orthorhombic potassium tetrathioantimonate | vdW-DF3-opt2 | formation energy per atom -1.0 eV per atom
antifluorite dipotassium selenide | rev-vdW-DF2 | formation energy per atom -1.1 eV per atom; vs measured: formation enthalpy -372.6 kJ/mol
monoclinic Ba₂ZnSi₂O₇ (space group C2/c, #15) | r2SCAN | formation energy per atom -3.0 eV per atom
rock-salt KBr (space group Fm-3m) | HSE06 | formation energy per atom -1.9 eV per atom; vs measured: formation enthalpy -393.9 kJ/mol, or -2.041 eV/atom (compiled standard enthalpy)
hexagonal Ti₂Ga (space group P6₃/mmc, #194) | PBEsol | formation energy per atom -0.4 eV per atom; vs measured: formation enthalpy -117 kJ/mol (powder, 298 K, direct synthesis calorimetry)
hexagonal Th₇Rh₃ (space group P6₃mc, #186) | MS2 | formation energy per atom -0.5 eV per atom; vs measured: formation enthalpy -757.3 kJ/mol, or -0.7849 eV/atom (hexagonal, 298 K)
V4O7 (space group P-1) | HSEsol | formation energy per atom -2.7 eV per atom; vs measured: formation enthalpy -631 kcal/mol, or -2.49 eV/atom (298 K)
delafossite copper(I) gallium oxide (space group R3̄m, #166) | revPBE+D3 | formation energy per atom -1.2 eV per atom